Calculated properties

Task: estimate the r2SCAN result for tetragonal PtIrFe₆Ti₈ (space group I4/mmm, tetragonal) (-2% biaxial strain in the (110) plane).
Answer: cell parameter a 4.152 Å, unit-cell parameter c 24.22 Å, mass per unit volume 8.796 g/cm³, mean nearest-neighbour (NN) spacing 2.540 Å, shortest Fe–neighbor distance in the first coordination shell 2.509 Å and first-shell Fe bond distance (max.) 2.558 Å

Task: estimate the r2SCAN result for KAlO2 (space group Pbca).
Answer: cell parameter a 5.418 Å, b 10.88 Å, unit-cell parameter c 15.47 Å, mass per unit volume 2.856 g/cm³, mean nearest-neighbour (NN) spacing 2.003 Å and shortest O–neighbor distance in the first coordination shell 1.755 Å
When KAlO2 (Pbca) is measured, a = 5.433, b = 10.924, c = 15.469 Å (295 K, Guinier-Hägg X-ray powder diffraction, on the paper's own axes).

Q: What does r2SCAN give for rhombohedral NbLi₇O₆ (space group R3, rhombohedral)?
A: The cell parameter a is 5.510 Å, the unit-cell parameter c is 14.56 Å, the mass per unit volume is 3.091 g/cm³, the mean nearest-neighbour (NN) spacing is 1.912 Å, the shortest O–neighbor distance in the first coordination shell is 1.856 Å and the first-shell O bond distance (max.) is 2.078 Å.

Task: estimate the PBEsol result for hexagonal MnTe (space group P6₃/mmc, hexagonal) (-1% biaxial strain in the (0001) plane).
Answer: cell parameter a 3.950 Å, mass per unit volume 7.132 g/cm³, mean nearest-neighbour (NN) spacing 2.770 Å, shortest Te–neighbor distance in the first coordination shell 2.770 Å, first-shell Te bond distance (max.) 2.770 Å and ε_⊥ (normal to the (0001) plane) 0.860 %
When unstrained MnTe (NiAs type, P63/mmc) is measured, a = 4.132, c = 6.712 Å. When unstrained MnTe (hexagonal, P63/mmc) is measured, the density is 6 g/cm³ (298 K).

Task: estimate the HSE06 result for trigonal Ti₃Si₅C₈ (space group P3m1, trigonal) (+2% biaxial strain in the (11-20) plane).
Answer: cell parameter a 3.201 Å, unit-cell parameter c 21.23 Å, mass per unit volume 3.401 g/cm³, mean nearest-neighbour (NN) spacing 1.926 Å, shortest Si–neighbor distance in the first coordination shell 1.890 Å and first-shell Si bond distance (max.) 1.952 Å

Q: What does r2SCAN give for monoclinic Bi₆S₂Te₇ (space group C2/m, monoclinic)?
A: The cell parameter a is 21.63 Å, the b is 4.337 Å, the unit-cell parameter c is 14.56 Å, the mass per unit volume is 7.033 g/cm³, the mean nearest-neighbour (NN) spacing is 2.968 Å and the conventional-cell β is 130.1 °.

Task: estimate the r2SCAN result for orthorhombic Al₄Pt₂Mo₂Nb (space group C222, orthorhombic) (at 4 GPa).
Answer: cell parameter a 4.718 Å, b 8.425 Å, unit-cell parameter c 6.897 Å, mass per unit volume 9.484 g/cm³ and mean nearest-neighbour (NN) spacing 2.621 Å

Q: What does r2SCAN give for Si5Ge6C (space group Pm) (at 1.5 GPa)?
A: The cell parameter a is 6.568 Å, the b is 3.801 Å, the unit-cell parameter c is 9.291 Å, the mass per unit volume is 4.212 g/cm³, the mean nearest-neighbour (NN) spacing is 2.231 Å and the shortest C–neighbor distance in the first coordination shell is 1.956 Å.